DFT results

At the TASK level, a substitutional Au impurity at the Nb site in Ba3SrNb2O9 (P-3m1, No. 164) (1 in 4) shows a theoretical widest gap in the density of states around E_F of 2.775 eV and a theoretical gap between the highest occupied and lowest unoccupied levels of 2.775 eV.

At the GGA-PBEsol level, a substitutional In impurity at the Zn site in Rh4ZnGe2 (P4/mmm, No. 123) (1 in 4) shows a substitution energy of 1.10 eV.

At the r²SCAN level, a (110) slab of VCrRuGa (F-43m, No. 216) (8.4 Å film) (remark: doubtful) shows a DOS near E_F (about ±0.2 eV) of 0.572 states/eV per atom, a spin polarisation near the Fermi level of 1.09 % and a largest local spin magnetic moment μ_spin of 3.589 Bohr magnetons.

According to PBEsol0, Ba3Ru2NiO9 (P-3m1, No. 164) (remark: not the ground state) has a theoretical widest gap in the density of states around E_F of 2.473 eV, a theoretical gap between the highest occupied and lowest unoccupied levels of 2.473 eV and a largest local spin magnetic moment μ_spin of 2.074 Bohr magnetons.

At the GGA-PBEsol level, a substitutional Au impurity at the Cu site (6-fold site) in SrPtCu4 (P-6m2, No. 187) (1 in 24) shows a DOS near E_F (about ±0.4 eV) of 0.294 states/eV per atom.

At the r²SCAN level, the (11-20) surface of Rb2K2BeAs2 (R-3m) (5.7 Å film) shows an E_vac − E_VBM of 1.82 eV.

According to GGA-PBEsol, the (010) surface of La2CoMnO6 (P21/c) (5.4 Å film) has a work function φ of 4.68 eV.

At the GGA-PBEsol level, Zr6GaBi2 (P-62m) (remark: without LO-TO splitting) shows a highest-frequency Γ mode without LO–TO splitting of 271 cm^-1.

According to r²SCAN, a (001) slab of TaW3Mo8 (Immm, No. 71) (14.2 Å film) has a theoretical band gap of 0.00 eV.

According to DFT-LDA, the (010) surface of WMoGe4 (Cmmm) (8.2 Å film) (remark: doubtful: it includes the strain energy of another functional's geometry) has a surface energy per unit area of 1.84 J/m2.

At the GGA-PBEsol level, Sc4AsP2S (Cmmm, No. 65) shows a DOS near E_F (about ±0.4 eV) of 0.247 states/eV per atom and an enthalpy of mixing ΔH_mix from the Cmmm end members Sc4As3S and Sc4P3S of 6.661 meV per atom.

At the GGA-PBEsol level, a substitutional Cr impurity at the Al site in D03-ordered Fe3Al (1 in 8) (remark: doubtful) shows a DOS near E_F (about ±0.4 eV) of 0.999 states/eV per atom, a spin polarisation near the Fermi level of -15.57 %, a net μ_spin per cell of 44.25 Bohr magnetons and a largest local spin magnetic moment μ_spin of 2.450 Bohr magnetons.

According to r²SCAN, a neutral Si-on-Ti antisite (site 1 of 2) in HfTi2SiO8 (Imm2) (48-atom cell) has a theoretical widest gap in the density of states around E_F of 2.091 eV and a theoretical gap between the highest occupied and lowest unoccupied levels of 2.091 eV.

At the HSE level, a substitutional B impurity at the Al site (site 3 of 3) in In4GaAl3N8 (P3m1, No. 156) (1 in 9) (remark: doubtful: it includes the strain energy of another functional's geometry) shows a substitution energy of 3.55 eV.

According to r²SCAN, a neutral H interstitial in Sc8Ta (I4/mmm) (27-atom cell) has a max. displacement of host atoms of 0.014 Å.

At the r²SCAN level, the (10-10) surface of Hf3Ir3GaGe2 (P-62m) (5.6 Å film) shows a mean nearest-neighbour (NN) spacing of 2.614 Å, a film thickness measured between the outermost atomic centers of 4.474 Å and a separation of the closest pair of atoms of 2.523 Å.

At the r²SCAN level, a neutral Rh-on-V antisite in Mg2VRh5B2 (P4/mbm) (40-atom cell, from the pure elements) shows a formation energy E_f of 1.26 eV.

According to r²SCAN, CuAlSeS (Cc, No. 9) has an elastic Debye temperature θ_D of 352.8 K.

In the lab, undoped CrSbSe3 (Pnma) shows a band gap of 0.7 eV (polycrystal, resistivity against temperature). At the HISS level, a substitutional Ni impurity at the Cr site in CrSbSe3 (Pnma, No. 62) (1 in 8) shows a theoretical widest gap in the density of states around E_F of 0.818 eV, a theoretical gap between the highest occupied and lowest unoccupied levels of 0.270 eV, a net μ_spin per cell of 22 Bohr magnetons and a largest local spin magnetic moment μ_spin of 3.203 Bohr magnetons.

According to HISS, TaCo6Si6 (P6/mmm) has a DOS near E_F (about ±0.4 eV) of 0.237 states/eV per atom.

According to GGA-PBEsol, SrFe2O6 (P-31m, No. 162) has a C44 of 43.52 GPa, a largest local spin magnetic moment μ_spin of 2.237 Bohr magnetons, a VRH Poisson's ratio of 0.319, a polycrystalline longitudinal sound velocity of 6.280 km/s, a polycrystalline transverse sound velocity of 3.235 km/s and an elastic Debye temperature θ_D of 467.5 K.

At the PET-OMAD-S (machine-learned potential) level, a substitutional Nb impurity at the Ti site in TiV (P4/nmm, No. 129) (1 in 16) shows a substitution energy of -0.02 eV.

At the r²SCAN level, TaTiNb22 (C2/m, No. 12) shows a theoretical density of 8.750 g/cc, a mean nearest-neighbour (NN) spacing of 2.840 Å, a cell length a of 9.342 Å, a unit-cell edge length b of 13.20 Å, a unit cell dimension c of 7.370 Å and a conventional-cell β of 108.4 degrees.

According to N12-SX, a (100) slab of Ba2SbSnP (P21/m, No. 11) (7.4 Å film) has a theoretical smallest direct gap of 0.949 eV.